Computed values

## Sc₂AsPO₈ (space group No. 119)
PBE0 results
calculated band gap Eg: 7.05 eV

## intermetallic FePdNi₂ (space group No. 139)
MACE-MPA-0 (machine-learned potential) results
C44: 116.1 GPa
Poisson's ratio (Hill): 0.311
longitudinal sound speed in the polycrystalline material: 5.582 km s⁻¹
transverse acoustic velocity vT in polycrystalline form: 2.921 km s⁻¹
Debye temperature from elastic wave velocities: 420.1 K

## wurtzite indium antimonide (space group No. 186), (11-20) facet, 4.7-Å-thick slab
DFT-PBEsol results
EA: 3.53 eV
lab value: InSb (zincblende, F-43m): electron affinity = 4.59 eV (298 K)

## indium gallium aluminum arsenide (InGaAlAs₃) (space group No. 44), (010) facet, 8.3-Å-thick slab
PET-OMat-S (machine-learned potential) results
E_surf: 0.55 J/m²

## AuAgSSe (space group No. 160), (11-20) facet, 4.0-Å-thick slab
DFT-PBEsol results
WF: 5.75 eV

## Pb₃S₂Se (space group No. 71)
DFT-PBEsol results
mean atomic volume: 26.6 Å3/atom

## MgHgS2 (space group P4/mmm), (110) surface, 16.3 Å film
DFT-PBEsol results
N(E) within ~0.2 eV of EF: 0.213 states/eV per atom

## nickel(II) oxide (space group No. 166), Fe-for-Ni substitution (Fe_Ni), 1 of 14 replaced
DFT-r2SCAN results
remark: doubtful: it includes the strain energy of another functional's geometry
ΔE_sub: 0.23 eV

## rubidium nickel iron arsenide (RbNiFeAs₂) (space group No. 119), (100) facet, 7.6-Å-thick slab
DFT-PBE results
remark: doubtful
nearest-neighbor distance averaged over all atoms: 2.538 Å
extent of the slab's atomic coordinates along the surface normal: 6.730 Å
minimum interatomic distance: 2.187 Å

## WMoSeSTe2 (space group P3m1), neutral S vacancy (next to 3 Mo), 36-atom cell, from the pure elements
rev-vdW-DF2 results
defect formation energy: 3.42 eV

## Cu3Au-type Ir₃Sc, (111) facet, 6.7-Å-thick slab
PET-MAD-S 1.6 (machine-learned potential) results
E_surf: 2.35 J/m²

## Mo3TlSe3 (space group P63/m), (0001) surface, 11.2 Å film
MACE-MPA-0 (machine-learned potential) results
E_surf: 0.70 J/m²

## copper, film, in (111) orientation,, roughly 10 Å in thickness, outermost Cu sites occupied by Ni
DFT-PBE results
remark: doubtful
net magnetic moment μ: 0.14 μ_B/atom

## Li₃PSeS₃ (space group No. 8)
DFT (LDA) results
ΔEf: -0.97 eV atom⁻¹

## InCu3O2 (space group R-3m), neutral O interstitial, 24-atom cell
DFT-PBE results
N(E) within ~0.4 eV of EF: 0.211 states/eV per atom

## Cs2Rb2Cl3Br (space group Pmm2), neutral Cs vacancy (site 2 of 2), under +0.8% of biaxial strain in the (100) plane ({110} on the underlying tetragonal axes), 32-atom cell
DFT (LDA) results
remark: doubtful: the moment doesn't fit the electron count, so bands are partly filled on this k-mesh
net spin magnetisation per cell: 0.750 Bohr magnetons
highest spin magnetic moment among all atomic sites: 0.096 Bohr magnetons

## ordered InP₀.₈Sb₀.₂ (space group No. 160), (11-20) facet, 4.2-Å-thick slab
DFT-PBEsol results
EA: 3.66 eV

## ZnAl2Se4 (space group Ama2)
PBEsol0 results
calculated largest energy gap near the Fermi level: 3.177 eV
calculated E_gap (HOMO-LUMO): 3.177 eV
lab value: ZnAl2Se4 (I-4): band gap = 3.52 eV (13 K, optical energy gap)

## MgCdZn4O6 (space group Pmm2)
DFT-PBEsol results
a: 3.274 Å
cell parameter along the b axis: 9.910 Å
lattice parameter c: 4.616 Å

## CdZnO2 (space group P3m1), (11-20) surface, 5.2 Å film
DFT-PBE results
nearest-neighbor distance averaged over all atoms: 1.985 Å
extent of the slab's atomic coordinates along the surface normal: 3.672 Å
minimum interatomic distance: 1.885 Å

## sodium molybdenum selenide (NaMo₃Se₃) (space group No. 176), (0001) facet, 11.3-Å-thick slab
PET-OMAD-S (machine-learned potential) results
E_surf: 1.03 J/m²

## scandium niobate (space group No. 88), (001) facet, 10.6-Å-thick slab
DFT-r2SCAN results
calculated minimum direct energy gap: 3.780 eV
lab value: bulk ScNbO4 (monoclinic wolframite-type, P2/c): band gap = 4.8 eV (powder, UV-vis diffuse reflectance)

## intermetallic AgCuZn₂ (space group No. 123), (110) facet, 8.5-Å-thick slab
DFT-PBE results
WF: 4.56 eV

## lithium oxide (space group No. 225), neutral vacant O site (Va_O), 48-atom supercell, Li-rich conditions
DFT-PBE results
defect formation energy: 1.09 eV